Simulation summary

* V2CdCl6 (space group C2/m), free-standing 2D crystal, 1-layer-thick film: DFT-HSE06 (remark: not the ground state) electron effective mass 0.70 m0
* Ti4IrRh(101) surface (space group P4/mmm), film 8.7 angstroms in thickness: HSEsol+SOC (remark: doubtful: it includes the strain energy of another functional's geometry) surface energy γ 2.81 J m⁻²
* ordered In0.6Ga0.4P0.4As0.6 (space group Cm), germanium on the phosphorus site (next to 2 Ga and 2 In), 1/6 substitution: DFT-HSE06 theoretical max. energy gap near E_F 0.918 eV, theoretical E_gap (HOMO-LUMO) 0.000 eV
* CuAl2O4 (space group I41/amd), beryllium on the aluminum site, 1/8 substitution: DFT-r2SCAN (remark: doubtful: it includes the strain energy of another functional's geometry) energy of substitution 3.58 eV
* Ba2SrS3 (space group P-3m1), Ca substituting for Ba, 1 in 18: PET-OMAD-S+D3(BJ) (machine-learned potential) energy of substitution 0.09 eV
* Ti3Sn (space group Pm-3m): r²SCAN+rVV10 density of states N(E) averaged over approximately E_F ± 0.4 eV 1.331 states/eV per atom
* Zr5AlSb3 (space group P63/mcm), neutral antimony antisite on the aluminum site, vs. pure elements, 36 atoms/cell: DFT-PBEsol formation enthalpy -0.06 eV
* Pb3TiSn2O9 (space group P3m1), In substituting for Pb (site 3 of 3), 1 in 6: PET-OMat-S (machine-learned potential) energy of substitution 1.11 eV
* RbSbF3Br(010) surface (space group P-1), film 20.4 angstroms in thickness: DFT-HSE06 theoretical band gap 4.88 eV
* ordered Ag3In0.5Al0.5 (space group R-3), neutral indium-site vacancy, supercell of 32 atoms: DFT-r2SCAN density of states N(E) averaged over approximately E_F ± 0.4 eV 0.293 states/eV per atom
* Ag2CdSnSe4 (space group Pm), aluminum on the cadmium site, 1/4 substitution: r²SCAN+D3(BJ) (remark: doubtful: it includes the strain energy of another functional's geometry) energy of substitution -1.24 eV
* rutile VO2(101) surface, film 9.5 angstroms in thickness: MACE-MPA-0 (machine-learned potential) surface energy γ 0.94 J m⁻²
* Sc2Pd4ZnIn(10-10) surface (space group R-3m), film 6.5 angstroms in thickness: r²SCAN+rVV10 (remark: doubtful: it includes the strain energy of another functional's geometry) surface energy γ 1.71 J m⁻²
* Hf3Ti2VN6 (space group P3m1), ruthenium on the vanadium site, 1/4 substitution: optB88-vdW density of states N(E) averaged over approximately E_F ± 0.4 eV 0.390 states/eV per atom, spin polarization around the Fermi energy 5.46 %, net spin magnetic moment per cell 1.903 Bohr magnetons, largest on-site spin moment 0.570 Bohr magnetons
* HgO (space group P3221): GW (G0W0 from r²SCAN) theoretical max. energy gap near E_F 2.832 eV, theoretical E_gap (HOMO-LUMO) 2.832 eV; vs experiment: HgO (Pnma): band gap 1.9 eV (powder)
* ZrTa2Fe3(101) surface (space group P4/mmm), film 11.6 angstroms in thickness: mTASK WF 3.39 eV
* Y4PdAg2Ga (space group R-3m): DFT-PBEsol lowest Γ-point phonon frequency excluding acoustic modes (imaginary reported as negative) 54.13 cm⁻¹
* RbMnSe2 (space group I-4m2), neutral selenium-site vacancy, vs. pure elements, 36 atoms/cell: DFT-PBEsol formation enthalpy 1.45 eV
* ordered SnMoS3.5Te0.5 (space group Cm), tantalum on the molybdenum site, 1/6 substitution: DFT-r2SCAN energy of substitution -1.27 eV
* RuRh2Co2 (space group P3m1), gold on the cobalt site (next to 9 Co and 3 Rh), Au doping level: 8.33%: DFT-PBEsol density of states N(E) averaged over approximately E_F ± 0.4 eV 1.252 states/eV per atom, spin polarization around the Fermi energy -9.07 %, net spin magnetic moment per cell 18.22 Bohr magnetons, largest on-site spin moment 1.795 Bohr magnetons
* Fe2Pt2Ni3 (space group I4/mmm), Ir substituting for Pt, 1 in 10: DFT-r2SCAN lattice parameter a 2.686 angstrom, lattice parameter c 24.25 angstrom, mean dopant-site bond length (CN = 12) 2.650 angstrom, ΔV/V (per-atom volumes) -0.157 %
* CdAt2 (space group R-3m), free-standing 2D crystal, 1-layer-thick film: rVV10 direction-averaged hole mass m_h (harmonic mean) 0.573 m0
* Cu3SbS4 (space group Pmn21), tellurium on the copper site (site 1 of 2), 1/12 substitution: DFT-r2SCAN density of states N(E) averaged over approximately E_F ± 0.4 eV 0.384 states/eV per atom
* BeCu2SiTe4 (space group I-42m), Cd substituting for Cu, 12.5% Cd: DFT-r2SCAN lattice parameter a 5.885 angstrom, lattice parameter c 11.94 angstrom, mean dopant-site bond length (CN = 4) 2.765 angstrom, ΔV/V (per-atom volumes) 2.943 %